Q: What does r²SCAN+U+rVV10 give for rhombohedral Fe3Sb7O14Br2 [R3]?
A: The energy gain ΔE of the lowest spin order identified, collinear or noncollinear, vs. the candidate's own order is 8.5 meV per magnetic atom, the energy gain of noncollinear order at fixed geometry is 9.5 meV per magnetic atom, the angle between moments on the nearest non-collinearly aligned neighbours is 120 °, the noncollinear stabilization energy relative to the most stable collinear configuration is 8.5 meV per magnetic atom, the energy lowering from the most stable planar or collinear to a non-coplanar spin structure is 0.0 meV per magnetic atom and the energy of the FM state above the lowest magnetic order (collinear or noncollinear) is 78 meV per magnetic atom.

Task: estimate the LDA against the same mixture relaxed again result for tetragonal Ge2SiO6 [P42/mnm] (compare: mixture).
Answer: formation energy with respect to competing phases (LDA) 11 meV atom⁻¹

Q: What does r²SCAN give for rhombohedral Rb6Ti7Te14 [R-3]?
A: The ΔE_f is -1.01 eV atom⁻¹.

Q: What does r²SCAN give for hexagonal trimanganese carbide [P6322]?
A: The maximum local moment m_max is 2.91 μB, the μ_0M_s is 0.00 T, the magnitude of the spin polarization at the Fermi level is 0.00 % and the E(lowest non-FM order) − E(FM) is -67 meV per magnetic atom.

Task: estimate the r²SCAN result for orthorhombic Ti2SiN4 [Cmmm].
Answer: net magnetization 0.00 μB per atom

Task: estimate the r²SCAN result for cubic RaRuO3 [Pm-3m].
Answer: volume 13.5 A^3/atom

Task: estimate the PBEsol+DMFT at 600 K with a fixed double counting result for rhombohedral Cr6Ga2GeCN2 [R-3m].
Answer: smaller of the magnetic-ion shares of the valence and conduction band edge states in DMFT, taken as 0 when no gap exists or a wide band sets it 0.00 %

Task: estimate the r²SCAN+rVV10 result for the (40-1) surface of monoclinic C9S [C2/m].
Answer: surface energy 0.18 J/m2

Task: estimate the r²SCAN result for LaNiMn2N3 [P6322].
Answer: net magnetization 0.00 μB per atom

Q: What does r²SCAN+U give for tetragonal SrErCuFeO5 [P4mm]?
A: The elastic shear modulus is 67 GPa and the elastic modulus is 172 GPa.

Task: estimate the GGA-PBEsol result for the (111) surface of cubic Rh2Si [Fm-3m].
Answer: surface energy 2.00 J/m2

Q: What does PET-MAD, harmonic, on a structure that the potential relaxed and DFT didn't give for orthorhombic BaCaPtAs2 [Cmc21]?
A: The lowest zone-center optical phonon frequency (MLIP, imaginary shown as negative) is 44 cm^-1, the MLIP highest zone-center phonon frequency without the non-analytical correction is 210 cm^-1, the MLIP-predicted frequency of the softest cell-doubling mode (negative for an unstable mode) is 29 cm^-1, the most negative phonon frequency (MLIP, 0 if no imaginary modes) is 0 cm^-1, the highest phonon wavenumber calculated with a machine-learning force field is 211 cm^-1 and the first moment of the normalised phonon DOS from a machine-learned potential is 126 cm^-1.

Q: What does r²SCAN give for monoclinic Ba6Hf3TaMoReO18 [Pm]?
A: The bulk modulus K is 172 GPa.

Q: What does r²SCAN+rVV10 give for orthorhombic CuMnOSe [Pmmn]?
A: The volume is 14.8 A^3/atom.

Task: estimate the r²SCAN+rVV10 result for monoclinic SbS2F6 [P21/c].
Answer: net magnetization 0.00 μB per atom

Q: What does r²SCAN give for tetragonal Sr2RuNbO6 [I4122]?
A: The D_calc is 6.12 g/cm3, the E_coh is 6.01 eV atom⁻¹ and the total density of states (TDOS) at E_F is 0.165 per eV per atom.

Q: What does DD-r²SCANH give for zircon-type ScVO4 [I41/amd]?
A: The calculated band gap is 4.89 eV.
Experimentally, it has an optical gap of 3.49 eV (77 K, lowest band of the luminescence excitation spectrum).

Task: estimate the HSE result for Ho2Rh3Ge5 [Ibam] (remark: 4f levels left out).
Answer: calculated band gap 0.00 eV

Q: What does r²SCAN+DMFT at 600 K with a fixed double counting give for hexagonal Ti2Nb7MoTe12S4 [P-6m2] (double counting: fixed, bands: r2scan, kelvin: 600)?
A: The smaller of the magnetic-ion shares of the valence and conduction band edge states in DMFT, taken as 0 when no gap exists or a wide band sets it is 0.00 %.

Q: What does LDA give for monoclinic MnTi2Ta17Nb4S16 [Pm]?
A: The net magnetization is 0.00 μB per atom.

Task: estimate the r²SCAN+rVV10 result for CaCrSb [P4/nmm].
Answer: bulk modulus K 55 GPa

Q: What does r²SCAN+rVV10 give for VRh3Bi12 [R-3]?
A: The ΔE_f is -0.07 eV atom⁻¹.

Task: estimate the PBEsol+DMFT at 600 K with U = 5 eV, J = 0.7 eV and a fixed double counting, paramagnetic result for YFe2AlC [Cmcm] (u: 5.0, j: 0.7, double counting: fixed, bands: pbesol, kelvin: 600).
Answer: DMFT spectral gap in the paramagnetic state 0.0 eV, DMFT mass enhancement 2.10, Sommerfeld constant per formula unit calculated within DMFT 53.2 mJ/(mol K²), maximum persistent local moment μ_loc (one Cartesian component, paramagnetic DMFT) 0.80 μB and maximum instantaneous local moment along a single axis (DMFT) 1.82 μB

Q: What does r²SCAN give for orthorhombic Ti5Ge [Cmcm]?
A: The volume is 16.9 A^3/atom.

Task: estimate the r²SCAN result for tetragonal Eu3Dy2Si3 [I422] (remark: 4f moments left out).
Answer: net magnetization 0.88 μB per atom

Q: What does r²SCAN give for orthorhombic FeNi [Pmma]?
A: The maximum local moment m_max is 3.02 μB, the μ_0M_s is 1.87 T, the magnitude of the spin polarization at the Fermi level is 47 % and the E(lowest non-FM order) − E(FM) is 75 meV per magnetic atom.
In experiments on Fe0.5Ni0.5 (alloy, Fm-3m), the ordered moment is 2.6 μB (for Fe, neutron diffraction and magnetometry). In experiments on FeNi (Fm-3m), the saturation magnetisation is 1.596 T (298 K).

Q: What does r²SCAN give for triclinic Si3B4 [P-1]?
A: The D_calc is 2.38 g/cm3, the energy relative to competing phases is 127 meV atom⁻¹, the E_coh is 5.44 eV atom⁻¹ and the total density of states (TDOS) at E_F is 0.11 per eV per atom.

Task: estimate the r²SCAN+rVV10 result for orthorhombic WMn2Fe2Ge [Amm2].
Answer: maximum local moment m_max 3.66 μB, μ_0M_s 0.00 T, magnitude of the spin polarization at the Fermi level 0.00 % and E(lowest non-FM order) − E(FM) -9 meV per magnetic atom

Task: estimate the r²SCAN+rVV10 result for monoclinic dibromine pentoxide [P21/c].
Answer: net magnetization 0.00 μB per atom

Q: What does GGA-PBEsol give for orthorhombic FeNbTe2 [Pmna]?
A: The calculated band gap is 0.00 eV.

Task: estimate the r²SCAN result for the (105) surface of MoSi2-type OsAl2.
Answer: surface energy 2.31 J/m2

Task: estimate the r²SCAN+rVV10 result for CuSbSe2 [P3m1].
Answer: ΔE_f -0.20 eV atom⁻¹
In the lab, CuSbSe2 (Pnma) shows a formation enthalpy of -98.4 kJ/mol (at 298 K, by electromotive force measurements).